First-principles data

Within DFT-PBE, ordered InP0.2Sb0.8 (space group R3m) is found to have a unit cell dimension a of 4.600 Å, a lattice constant c of 56.36 Å, a mass density of 5.269 g/cc, a mean nearest-neighbour (NN) spacing of 2.781 Å, a minimum first-shell distance around P of 2.589 Å and a maximum distance from P to its first-shell neighbors of 2.743 Å. Mg1 Ni3 O8 Si2 (space group P-3m1) was studied in PBE+U, where its unit cell dimension a equals 5.965 Å and its lattice constant c equals 4.813 Å. Within DFT-r2SCAN, novgorodovaite (CaCH2O3Cl) ((001) in-plane biaxial strain of -0.5%) is found to have a unit cell dimension a of 9.756 Å, a lattice parameter b of 7.297 Å, a lattice constant c of 6.916 Å, a mass density of 2.444 g/cc, a mean nearest-neighbour (NN) spacing of 1.411 Å and a minimum first-shell distance around Ca of 2.426 Å. Experimentally, CaCH2O3Cl (C2/m) has b = 7.38 Å (single crystal, 297 K, single-crystal X-ray diffraction, on the paper's own axes). Within DFT-PBE, ordered InP0.5As0.5 (space group C2) is found to have a unit cell dimension a of 6.072 Å, a lattice parameter b of 18.22 Å, a lattice constant c of 6.073 Å, a mass density of 4.975 g/cc, a mean nearest-neighbour (NN) spacing of 2.612 Å and a β (conventional cell) of 90.00 deg. ordered Sn0.25Ge0.375Si0.375 (space group Pm) ((001) in-plane biaxial strain of -1.2%) was studied in DFT-r2SCAN, where its unit cell dimension a equals 7.030 Å, its lattice parameter b equals 4.056 Å, its lattice constant c equals 7.157 Å, its mass density equals 4.645 g/cc, its mean nearest-neighbour (NN) spacing equals 2.438 Å and its minimum first-shell distance around Sn equals 2.524 Å. Within DFT-PBEsol, a two-dimensional (2D) nanosheet of Ce1 La1 Te6 is found to have a unit cell dimension a of 4.353 Å, a mean nearest-neighbour (NN) spacing of 3.145 Å, a vertical height h between the lowest and highest atoms of 9.175 Å, a minimum first-shell distance around La of 3.226 Å and a maximum distance from La to its first-shell neighbors of 3.347 Å. Within PBE+D3(BJ), W3MoS6Se2 (space group Imm2) is found to have a unit cell dimension a of 3.184 Å, a lattice parameter b of 24.67 Å, a lattice constant c of 5.508 Å, a mass density of 7.657 g/cc and a mean nearest-neighbour (NN) spacing of 2.426 Å. Within DFT-PBE, In3 O6 Sc1 (space group R3) ((0001) in-plane biaxial strain of -3%) is found to have a unit cell dimension a of 5.358 Å, a lattice constant c of 15.17 Å, a mass density of 6.414 g/cc, a mean nearest-neighbour (NN) spacing of 2.098 Å, a minimum first-shell distance around Sc of 2.059 Å and a maximum distance from Sc to its first-shell neighbors of 2.199 Å. RuO4 (space group C2/c) was studied in r²SCAN+D3(BJ), where its unit cell dimension a equals 9.143 Å, its lattice parameter b equals 4.307 Å, its lattice constant c equals 8.271 Å, its mass density equals 3.767 g/cc, its mean nearest-neighbour (NN) spacing equals 1.688 Å and its β (conventional cell) equals 116.7 deg. Experimentally, RuO4 (C2/c) has a density of 3.29 g/cm³ (monoclinic, relative density). Cu3TeS3Cl (space group R3m) was studied in DFT-PBE, where its unit cell dimension a equals 7.441 Å, its lattice constant c equals 10.32 Å, its mass density equals 4.530 g/cc, its mean nearest-neighbour (NN) spacing equals 2.331 Å, its minimum first-shell distance around Cu equals 2.288 Å and its maximum distance from Cu to its first-shell neighbors equals 2.472 Å. Experiment gives it a = 7.35, c = 10.387 Å (diffraction). Ba2 Cu2 La1 O7 Tl1 (space group Pmm2) (-0.5% uniaxial strain parallel to [001]) was studied in DFT-r2SCAN, where its unit cell dimension a equals 3.913 Å, its lattice parameter b equals 12.66 Å, its lattice constant c equals 3.914 Å, its mass density equals 7.341 g/cc, its mean nearest-neighbour (NN) spacing equals 2.172 Å and its minimum first-shell distance around Ba equals 2.621 Å. ordered Hf0.5Zr0.5O2 (space group P21/m) was studied in DFT-PBEsol, where its unit cell dimension a equals 5.153 Å, its lattice parameter b equals 3.570 Å, its lattice constant c equals 7.137 Å, its mass density equals 8.439 g/cc, its mean nearest-neighbour (NN) spacing equals 2.064 Å and its β (conventional cell) equals 90.01 deg.